{"compound": "orthorhombic TiPt3Al5", "space_group": "Imm2, no. 44", "system": "[100] axis strained uniaxially by +2%", "method": "DFT (r2SCAN)", "lattice constant a [Å]": 4.302, "lattice constant b [Å]": 12.42, "lattice constant c [Å]": 5.917, "density [g/cm³]": 8.069, "mean distance to the nearest neighbour [Å]": 2.558, "shortest distance from Ti to its first shell of neighbours [Å]": 2.559}
{"compound": "Sr2CuO2I", "space_group": "R-3m", "system": "-1.6% biaxial strain in the (0001) plane", "method": "hybrid DFT (HSE06)", "lattice constant a [Å]": 4.021, "lattice constant c [Å]": 30.30, "density [g/cm³]": 4.670, "mean distance to the nearest neighbour [Å]": 2.288, "shortest distance from Sr to its first shell of neighbours [Å]": 2.417, "longest distance from Sr to its first shell of neighbours [Å]": 2.417}
{"compound": "β-oxygen", "space_group": "R-3m, no. 166", "method": "r2SCAN+D3(BJ)", "remark": "doubtful", "lattice constant a [Å]": 3.354, "lattice constant c [Å]": 11.23, "experimental value": "a = 3.307, c = 11.256 Å (β, rhombohedral, 28 K, hexagonal axes)"}
{"compound": "36H-silicon carbide", "method": "hybrid DFT (HSE06)", "lattice constant a [Å]": 3.074, "lattice constant c [Å]": 90.47, "density [g/cm³]": 3.238, "mean distance to the nearest neighbour [Å]": 1.882, "shortest distance from C to its first shell of neighbours [Å]": 1.881, "longest distance from C to its first shell of neighbours [Å]": 1.890, "experimental value": "a = 3.078, c = 90.65 Å (diffraction); SiC (6H, P63mc): density 3.22 g/cm³ (ceramic, commercial pressure-densified, proprietary additives)"}
{"compound": "hcp ruthenium", "method": "DFT (r2SCAN)", "lattice constant a [Å]": 2.709, "lattice constant c [Å]": 4.264, "density [g/cm³]": 12.39, "mean distance to the nearest neighbour [Å]": 2.644, "experimental value": "a = 2.7 Å (hex), density 12.2 g/cm³ (at STP)"}
{"compound": "cubic Ti6AgIn", "space_group": "Pm-3, no. 200", "system": "pressure: 1.5 GPa", "method": "DFT (r2SCAN)", "lattice constant a [Å]": 5.152, "density [g/cm³]": 6.192, "mean distance to the nearest neighbour [Å]": 2.615, "mean distance from the Ag site to its 12 nearest neighbours [Å]": 2.869}
{"compound": "CrSn2", "space_group": "P6222", "system": "+1.5% biaxial strain in the (0001) plane", "method": "DFT-PBEsol", "lattice constant a [Å]": 5.314, "lattice constant c [Å]": 7.369, "density [g/cm³]": 8.000, "mean distance to the nearest neighbour [Å]": 2.883, "shortest distance from Sn to its first shell of neighbours [Å]": 2.883, "longest distance from Sn to its first shell of neighbours [Å]": 3.171}
{"compound": "rhombohedral LuAsO3", "space_group": "R3m, no. 160", "method": "hybrid DFT (HSE06)", "lattice constant a [Å]": 5.975, "lattice constant c [Å]": 8.096, "density [g/cm³]": 5.929, "mean distance to the nearest neighbour [Å]": 1.863}